With r2SCAN, we obtain for LiCo2Sn (Fm-3m) a largest site-resolved magnetic moment of 1.61 μ_B and a saturation magnetic polarisation Js of 0.65 T.
With r2SCAN+U, we obtain for Rb2WF6 (P-3m1) (remark: the magnetic order is undecided) a largest site-resolved magnetic moment of 0.95 μ_B, a saturation magnetic polarisation Js of 0.15 T and an energetic preference for ferromagnetism over the lowest-lying alternative ordering of 0.0 meV per magnetic atom.
With r2SCAN+U+rVV10, we obtain for tungsten oxytrichloride (C2) a largest site-resolved magnetic moment of 0.39 μ_B.
With PBE, we obtain for AgVP2Se6 (C2) a largest site-resolved magnetic moment of 1.76 μ_B, a saturation magnetic polarisation Js of 0.09 T and an energetic preference for ferromagnetism over the lowest-lying alternative ordering of 0.0 meV per magnetic atom. Experimentally, it has a saturation moment per atom of 0.15 μB (isothermal magnetization).
Calculations on V2GaB (Cmcm) with r2SCAN (remark: the magnetic order is undecided) yield a largest site-resolved magnetic moment of 0.81 μ_B, a saturation magnetic polarisation Js of 0.00 T, an abs((N_↑ − N_↓)/(N_↑ + N_↓)) at EF of 0.0 % and an energetic preference for ferromagnetism over the lowest-lying alternative ordering of -2 meV per magnetic atom.
Calculations on Fe5TiS8 (R-3m) with r2SCAN yield a largest site-resolved magnetic moment of 3.30 μ_B, a saturation magnetic polarisation Js of 0.11 T, an abs((N_↑ − N_↓)/(N_↑ + N_↓)) at EF of 40 % and an energetic preference for ferromagnetism over the lowest-lying alternative ordering of -296 meV per magnetic atom.
Calculations on 2H-cesium nickel trifluoride with r2SCAN+U yield a largest site-resolved magnetic moment of 1.73 μ_B and an energetic preference for ferromagnetism over the lowest-lying alternative ordering of 0.0 meV per magnetic atom. Experimentally, it has an ordered moment of 2.26 μB (for Ni, neutron diffraction).
Calculations on CuFeCl4 (P-42c) with r2SCAN+U yield a largest site-resolved magnetic moment of 3.83 μ_B, a saturation magnetic polarisation Js of 0.00 T and an energetic preference for ferromagnetism over the lowest-lying alternative ordering of -1 meV per magnetic atom.